Simulation summary

vdW-DF-cx predicts that monoclinic PdAu2F5 in C2/m, no. 12 (remark: doubtful: the average over energy may be far from the value at the Fermi level itself, and can even change the other way) has a density of states within about 0.2 eV of the Fermi level of 0.366 states/eV per atom. r²SCAN gives monoclinic Co2Pt5Ni3 in C2/m, no. 12 (+1.6% equibiaxial strain in (001), other strain components zero) a density of states within about 0.2 eV of the Fermi level of 0.867 states/eV per atom, a spin polarisation near the Fermi level of -62.73 % and a largest spin moment on one atom of 2.196 μB. PBEsol gives Sc4Sb2PSe in P4/mmm a lowest optical phonon at the zone centre (negative if imaginary) of 68.78 cm⁻¹. PBEsol predicts that triclinic CoNiV4Se8 in P-1, no. 2 has a density of states within about 0.4 eV of the Fermi level of 0.748 states/eV per atom. r2SCAN+D3(BJ) predicts that triclinic C6H11NO2 in P-1, no. 2 ([010] axis strained uniaxially by +0.5%) has a longest distance from O to its first shell of neighbours of 1.266 Å. rev-vdW-DF2 predicts that monoclinic ZrS3 (zirconium trisulfide) in P21/m, no. 11 ([001] axis strained uniaxially by -1.5%) has a hole mass (harmonic mean over directions) of 0.686 m_e, an energy relative to the unstrained cell of 0.824 meV/atom and a uniaxial stress, positive in tension of -0.748 GPa. Experiment gives unstrained ZrS3 (P21/m) a hole mass of 0.87 m_e (along b, nano-ARPES). LDA predicts that BaSrHgPb in F-43m (remark: without LO-TO splitting) has a top optical phonon of 101 cm-1. LDA gives hexagonal Ca3N2 (calcium nitride) in P63/mmc, no. 194 a theoretical smallest direct gap of 1.363 eV. Experimentally, Ca3N2 (α, anti-bixbyite, Ia-3) has a band gap of 1.55 eV. HSE06 predicts that rhombohedral ordered Li0.5Na0.5PbCl3 in R3, no. 146 has a theoretical band gap of 4.8 eV. r²SCAN gives orthorhombic Fe9Mo3Co2 in Amm2, no. 38 (at 5 GPa) (remark: doubtful) a density of states within about 0.4 eV of the Fermi level of 0.611 states/eV per atom, a spin polarisation near the Fermi level of 5.95 % and a largest spin moment on one atom of 3.037 μB. PET-MAD-S 1.6 (machine-learned potential) gives cubic CdO (cadmium oxide) in Fm-3m, no. 225 ((001) biaxial strain, ε = +1%) an energy relative to the unstrained cell of 1.721 meV/atom and a mean in-plane stress, positive in tension of 2.052 GPa. SevenNet-0 (machine-learned potential) gives Ni2HgGa in P42/mmc a volume of 14 Å³/atom. r2SCAN+SOC gives trigonal ZrV2SiC4 in P3m1, no. 156 (keeping the ZrMo2SiC4 lattice) a net moment of 0.2 μB/atom. PBEsol gives monoclinic Cd5Hg2STe6 in Cm, no. 8 ((001) biaxial strain, ε = -2.4%) a volume of 32 Å³/atom. PBEsol gives hexagonal Ti2ScN in P63/mmc, no. 194 a density of states within about 0.2 eV of the Fermi level of 1.153 states/eV per atom. r2SCAN+rVV10 gives orthorhombic Ni4P2O9 in Pnma, no. 62 a largest spin moment on one atom of 1.690 μB. LDA gives rhombohedral TlInF6 in R-3, no. 148 a bulk modulus of 67 GPa. r²SCAN predicts that V6CSe2 in C2/m has an energy of formation of -0.5 eV/atom. LDA+U gives tetragonal NaLi2CrO4 in I-42m, no. 121 a net moment of 0.1 μB/atom. LDA gives tetragonal CsNa2OCl in P4/mbm, no. 127 an energy of formation of -1.7 eV/atom. r²SCAN gives orthorhombic UWB4 in Cmmm, no. 65 a density of states within about 0.4 eV of the Fermi level of 0.485 states/eV per atom, a spin polarisation near the Fermi level of 28.16 % and a largest spin moment on one atom of 1.564 μB. LDA predicts that Sr2MgPd4Sb3 in P-4m2 (+3.6% biaxial strain in the (100) plane, other dimensions held) has a density of states within about 0.2 eV of the Fermi level of 0.466 states/eV per atom. PBEsol gives rhombohedral AuBiS2 in R-3m, no. 166 a lowest optical phonon at the zone centre (negative if imaginary) of 53.76 cm⁻¹. r²SCAN predicts that monoclinic InGaAl4Sb4As2 in Cm, no. 8 has a volume of 28 Å³/atom. PBEsol predicts that BaAl2TiO6 in I-42m has a volume of 11 Å³/atom. r²SCAN gives tetragonal MoCo2Ti in I4/mmm, no. 139 (at 5 GPa) a lattice constant a of 3.770 Å, a lattice constant c of 7.006 Å, a density of 8.728 g/cm³, a mean distance to the nearest neighbour of 2.573 Å, a shortest distance from Co to its first shell of neighbours of 2.573 Å and a longest distance from Co to its first shell of neighbours of 2.666 Å. HSE06 predicts that Ti2RuNi2Ag5 in P4/mmm has a net moment of 0.7 μB/atom. HLE16 predicts that Al2Ga4SbPAs4 in Cm has a hole mass (harmonic mean over directions) of 0.185 m_e. r²SCAN gives NbPtS3Se in P3m1 (remark: doubtful: it includes the strain energy of another functional's geometry) an energy of formation of -0.8 eV/atom. rVV10 gives monoclinic C10H24N2NiO6 in C2, no. 5 (at 3 GPa) a net moment of 0.0 μB/atom. HSE06 gives TaTi3V6W2 in R-3m (R-3m order with 38% unlike pairs) a theoretical band gap of 0.0 eV. r²SCAN predicts that tetragonal CuGa4AlTe8 in P-42m, no. 111 ([001] axis strained uniaxially by +3%) has a theoretical smallest direct gap of 0.569 eV.